AcBiOF4 [P3m1] was studied in r2SCAN, where its cell volume per atom equals 16.2 Å^3/atom.
CaIr5Si3 [P4/mmm] was studied in r2SCAN, where its cell volume per atom equals 15.3 Å^3/atom.
RaNaP [P6̄2m] was studied in r2SCAN, where its cell volume per atom equals 30.5 Å^3/atom.
Na₇K₂Sb₃ [P6₃/mmc] was studied in HSEsol, where its cell volume per atom equals 31.2 Å^3/atom.
Within r2SCAN, ZnAt₂ [P3̄m1] is found to have a cell volume per atom of 36.7 Å^3/atom.
Within r2SCAN, BaTi5Al3 [P21/c] is found to have a cell volume per atom of 22.1 Å^3/atom.
GeV2O7 [P21/c] was studied in r2SCAN+rVV10, where its cell volume per atom equals 9.8 Å^3/atom.
Co₃NiS₄ [C2/m] was studied in r2SCAN+rVV10, where its cell volume per atom equals 13.8 Å^3/atom.
NbSe₅ [Cmcm] was studied in r2SCAN+rVV10, where its cell volume per atom equals 24.9 Å^3/atom.
Mg2SiO4 [Fd-3m] was studied in r2SCAN, where its cell volume per atom equals 9.3 Å^3/atom. When Mg2SiO4 (Fd-3m) is measured, the volume is 9.36 Å³/atom (diffraction).
Within r2SCAN+U, Cr₆GaCu₇O₁₄ [R3̄] is found to have a cell volume per atom of 10.9 Å^3/atom.
Within HSE06, Mg2V3O8 [P63mc] is found to have a cell volume per atom of 10.5 Å^3/atom.
Within r2SCAN+U, Mo₂AlFe₅O₁₂ [R3] is found to have a cell volume per atom of 10.4 Å^3/atom.
ScMg₃N₃ [P6₃/mcm] was studied in r2SCAN, where its cell volume per atom equals 13.1 Å^3/atom.
ScZrN [Imma] was studied in r2SCAN, where its cell volume per atom equals 16.2 Å^3/atom.
IrLi₂Se₆ [P2₁/m] (no spin) was studied in r2SCAN, where its cell volume per atom equals 23.7 Å^3/atom.
Nb₂Zn₂Te₅ [P1] was studied in r2SCAN+rVV10, where its cell volume per atom equals 26.6 Å^3/atom.
D019 Co₃Ti was studied in r2SCAN, where its cell volume per atom equals 11.6 Å^3/atom. When Co3Ti (Pm-3m) is measured, the volume is 11.80 Å³/atom (diffraction).
Within r2SCAN, CrN [P6₃/mmc] is found to have a cell volume per atom of 8.8 Å^3/atom. In experiments on CrN (Fm-3m), the volume is 8.92 Å³/atom (diffraction).
Au₂CuO₄ [Fddd] was studied in r2SCAN, where its cell volume per atom equals 13.2 Å^3/atom.
HgMgSi₂P₄ [I4̄] was studied in r2SCAN, where its cell volume per atom equals 21.0 Å^3/atom.
RuSbTe₄ [C2/m] was studied in r2SCAN+rVV10, where its cell volume per atom equals 29.1 Å^3/atom.
BiRhCo [P4/nmm] was studied in r2SCAN+rVV10, where its cell volume per atom equals 17.4 Å^3/atom.
ZnV₅P₄O₁₆ [C2/m] was studied in r2SCAN+U, where its cell volume per atom equals 10.3 Å^3/atom.